B$_5$GaN$_3$P$_3$ [P$\bar{6}$m2], at 1 GPa; rev-vdW-DF2; V/N: 12.8 Å3/atom
H$_4$ScZr [R$\bar{3}$m]; r2SCAN; electronic DOS in a window of about ±0.2 eV centered on the Fermi energy: 0.218 states/eV per atom
stannite-type CdCu$_2$SiTe$_4$, at 4 GPa; PBEsol; V/N: 25.6 Å3/atom
CoTaTi [P3m1], on the lattice of TaCoMo; RPBE; magnetic moment per atom: 0.26 Bohr magnetons per atom
GaNi$_2$PTi$_2$ [R3m]; HSEsol; computed min. direct gap: 0.800 eV
TaMn6Al3As3 [P-6m2], -2.4% biaxial strain in the (0001) plane; MACE-MPA-0 (machine-learned potential); energy relative to the unstrained structure: 9.695 meV/atom; average of the two in-plane principal stresses (tension taken as positive): -4.933 GPa
WTeReSe9 [P3m1]; PET-OMAD-S (machine-learned potential); wavenumber of the lowest-lying optical phonon at the Brillouin zone centre (negative if imaginary): -46.64 cm^-1
C$_2$Re [P6$_3$/mmc]; PBEsol; ρ$_{calc}$: 12.23 g/cc; mean NN distance: 2.116 angstrom; unit-cell edge length a: 3.138 angstrom; c-axis length: 6.698 angstrom; ⟨d⟩ from the C site to its 3 NNs: 2.116 angstrom
cubic perovskite CaFeO$_3$; PBEsol; V/N: 10.4 Å3/atom
Li$_2$NbO$_6$Ta [R$\bar{3}$], +1% biaxial strain in the (0001) plane; PBEsol; V/N: 10.7 Å3/atom
AsNbPTa [Imm2], -3.6% biaxial strain in the (010) plane; LDA (VWN); electronic DOS in a window of about ±0.2 eV centered on the Fermi energy: 0.158 states/eV per atom; mean magnitude of the group velocity on the Fermi surface: 3.749 10⁵ m/s
trigonal Cd6SeSTe4 [#143], under uniaxial strain of -2.4% in the [1-100] direction; PBE0@PBE; computed min. direct gap: 1.718 eV
wurtzite CdTe [P63mc]; PBE; V/N: 36.4 Å3/atom [expt.: CdTe (F-43m): volume = 34.01 Å³/atom (diffraction)]
Mo$_2$NaO$_4$ [I4$_1$/amd]; PBEsol; unit-cell edge length a: 6.648 angstrom; c-axis length: 7.287 angstrom; ρ$_{calc}$: 5.752 g/cc; mean NN distance: 2.085 angstrom
O$_6$PbSr$_2$Ti [P4/mmm]; r2SCAN (remark: doubtful); hole effective mass (harmonic mean over directions): 0.533 m_e
Cd2SnSiO6 [R3]; HSE06@PBE; computed min. direct gap: 3.325 eV
Ge$_5$Si$_7$ [P3m1], -2% uniaxial strain along [1-100]; HSE06; computed min. direct gap: 1.059 eV
ordered GaTe$_{0.5}$Se$_{0.5}$ [R3m], -0.5% biaxial strain in the (0001) plane; PBE+D3(BJ); unit-cell edge length a: 3.919 angstrom; c-axis length: 24.39 angstrom; ρ$_{calc}$: 5.313 g/cc; mean NN distance: 2.514 angstrom; minimum first-shell distance around Se: 2.527 angstrom; first-shell Se bond distance (max.): 2.527 angstrom
Al$_2$B$_3$N$_2$P$_3$ [Cm]; LDA; V/N: 11.6 Å3/atom
bcc W; r2SCAN+rVV10; electronic DOS in a window of about ±0.2 eV centered on the Fermi energy: 0.390 states/eV per atom; mean magnitude of the group velocity on the Fermi surface: 8.544 10⁵ m/s; shear modulus (VRH average): 163.7 GPa; polycrystalline Young's modulus (Hill): 420.9 GPa; elastic tensor component C$_{11}$: 562.1 GPa; elastic tensor component C$_{12}$: 209.4 GPa [expt.: shear modulus = 160.6 GPa (bcc), Young's modulus = 410 GPa (bcc), C11 = 501 GPa (bcc, single crystal, 298 K), C12 = 204.4 GPa (single crystal, 300 K)]
ordered In$_{1.5}$Al$_{0.5}$O$_3$ [R3], -1% biaxial strain in the (10-10) plane; LDA; energy relative to the unstrained structure: 2.309 meV/atom; average of the two in-plane principal stresses (tension taken as positive): -2.991 GPa
ordered In$_{0.8}$Al$_{0.2}$As [Cm]; HSEsol; computed min. direct gap: 0.769 eV
CdO$_2$Pb [P4/nmm]; rev-vdW-DF2; ρ$_{calc}$: 8.431 g/cc; mean NN distance: 2.271 angstrom; unit-cell edge length a: 4.153 angstrom; c-axis length: 8.032 angstrom; ⟨d⟩ from the Cd site to its 4 NNs: 2.237 angstrom
cubic O$_3$SrTi [Pm$\bar{3}$m], +1.6% biaxial strain in the (110) plane; rigid-ion Morse (force field); V/N: 12.3 Å3/atom [expt.: unstrained O3SrTi (Pm-3m): volume = 11.91 Å³/atom (diffraction)]
β-MgPd$_3$ [Pm$\bar{3}$m]; PET-OMAD-S (machine-learned potential); longitudinal wave velocity of the polycrystalline aggregate: 4.634 km s⁻¹; polycrystalline transverse sound velocity: 2.133 km s⁻¹; θ$_D$^el: 290.8 K
CrTe$_4$W [P$\bar{6}$m2], -2.4% biaxial strain in the (0001) plane; rev-vdW-DF2 (remark: doubtful: the cells may be in different spin or electronic states, so their differences needn't come from the stated change); magnetic moment per atom: 0.00 Bohr magnetons per atom
Li$_2$MoO$_6$Zr [R3], at 2.5 GPa; PBE; computed VBM–CBM gap: 2.64 eV
ordered Zr$_{0.25}$Ti$_{0.75}$O$_2$ [P$\bar{4}$m2], at 8 GPa; rigid-ion Morse (force field); V/N: 11.7 Å3/atom
rock-salt MgSe [Fm-3m]; r2SCAN+D3(BJ)-ATM; V/N: 20.2 Å3/atom
LiMg$_2$Pt [Fm$\bar{3}$m]; PBE; elastic tensor component C$_{44}$: 54.80 GPa; ν$_H$: 0.291; longitudinal wave velocity of the polycrystalline aggregate: 4.332 km s⁻¹; polycrystalline transverse sound velocity: 2.351 km s⁻¹; θ$_D$^el: 306.4 K
GeLi$_2$O$_6$Te [R3], on the lattice of Li2ZrTeO6; HSE06; computed min. direct gap: 2.104 eV [expt.: unstrained GeLi2O6Te (R3): band gap = 4.65 eV (powder, diffuse reflectance)]
LiCuPbN2 [P-4m2]; PBEsol; unit-cell edge length a: 3.741 angstrom; c-axis length: 4.573 angstrom; ρ$_{calc}$: 7.931 g/cc; mean NN distance: 2.182 angstrom; minimum first-shell distance around Li: 2.260 angstrom; first-shell Li bond distance (max.): 2.287 angstrom